First-principles data

| Compound | Symmetry | Case | Theory | Remark | Result | expt. |
|---|---|---|---|---|---|---|
| BiSbSnTe₄ | - | two-dimensional structure | DFT-LDA | - | ionization energy 5.32 eV | - |
| C₃Si₂Sn | #156 | - | r2SCAN+rVV10 | - | average volume per atom 12.6 A^3/atom | - |
| NbSe₄W | #164 | lattice fixed to that of NbWS₄ | rev-vdW-DF2 | - | mean nearest-neighbour distance 2.538 Å; average nearest-neighbor distance at the 3-coordinate Se site 2.538 Å | - |
| N₃Sc₂Y | #164 | +1.6% [11̄00] uniaxial strain, lateral dimensions fixed | DFT (PBE) | - | strain energy 3.482 meV per atom; uniaxial normal stress (compression negative) 5.606 GPa | - |
| CoCu2 | I4/mmm | - | DFT (PBE) | - | average volume per atom 11.6 A^3/atom | - |
| O₃Y₂ | #11 | -0.75% biaxial strain parallel to (010) | DFT (PBE) | - | directional harmonic mean hole mass ⟨1/mh*⟩⁻¹ 1.189 m0 | - |
| CsCd4As3 | R-3m | - | PET-OMAD-S (machine-learned potential) | - | average volume per atom 27.4 A^3/atom | CsCd4As3 (P4/mmm): volume = 27.29 Å³/atom (200 K, diffraction) |
| CdF₃H₃Ti | #47 | +2.4% [010] uniaxial strain, lateral dimensions fixed | DFT (PBEsol) | - | total magnetic moment per atom 0.05 μB per atom | - |
| Cu3Ti-type Cu₃Sn | - | - | BLYP | - | DOS within ~0.2 eV of EF 0.291 states/eV per atom | - |
| 4H-SiC | P63mc | +2.4% biaxial strain in the (0001) plane | DFT-LDA | - | mean high-frequency relative permittivity 7.267 | unstrained SiC (4-layer polytype, P63mc): electronic permittivity = 6.56 (in the basal plane, long-wavelength limit of Cauchy fit to measured indices) |
| TeZn | - | +0.8% biaxial strain parallel to (001) | DFT (PBEsol) | doubtful | static εr 11.6 | unstrained TeZn (sphalerite, F-43m): static permittivity = 9.67 |
| AlInN₂ | #31 | P = 4.5 GPa | DFT (PBE) | - | average volume per atom 12.7 A^3/atom | - |
| Hf₂IPSi₂ | #99 | - | revPBE | - | average volume per atom 20.9 A^3/atom | - |
| Ge₃S₄Sn | #12 | -3% biaxial strain parallel to (001) | PET-OMat-S (machine-learned potential) | - | average volume per atom 20.7 A^3/atom | - |
| WMoO6 | Pmm2 | - | DFT (PBEsol) | without LO-TO splitting | highest-frequency Γ mode without LO–TO splitting 959 cm⁻¹ | - |
| CsF₉K₂Ni₂ | #194 | - | PBE+U | - | total magnetic moment per atom 0.43 μB per atom | - |
| CrB-type YbSi | Cmcm | - | DFT (PBEsol) | doubtful: the average over energy may be far from the value at the Fermi level itself, and can even change the other way | DOS within ~0.2 eV of EF 3.416 states/eV per atom | - |
| TiRuO4 | P-421m | -1% uniaxial strain along [001] | SevenNet-0 (machine-learned potential) | - | strain energy 0.585 meV per atom; uniaxial normal stress (compression negative) -1.739 GPa | - |
| Ge₂S₅SbSc | #156 | - | GLLB-SC | - | CBM effective mass 0.75 m0 | - |
| HfNCl | R-3m | +1% biaxial strain in the (0001) plane | r2SCAN+rVV10 | - | calculated Eg (direct) 2.781 eV | unstrained HfNCl (R-3m): smallest direct gap = 4.0 eV (powder, optical spectroscopy) |
| Cu₅Nb₂Ti₃ | #156 | - | r2SCAN meta-GGA | - | DOS within ~0.2 eV of EF 0.927 states/eV per atom | - |
| rutile CoF₂ | - | - | SevenNet-l3i5 (machine-learned potential) | - | average volume per atom 12.1 A^3/atom | volume = 11.68 Å³/atom (diffraction) |
| Al4P2AsSb | Pmm2 | - | PET-OMat-S (machine-learned potential) | - | θD from the mean sound velocity 399.6 K | - |
| AsGa₈N₇ | #216 | - | DFT (PBE) | - | average volume per atom 13.1 A^3/atom | - |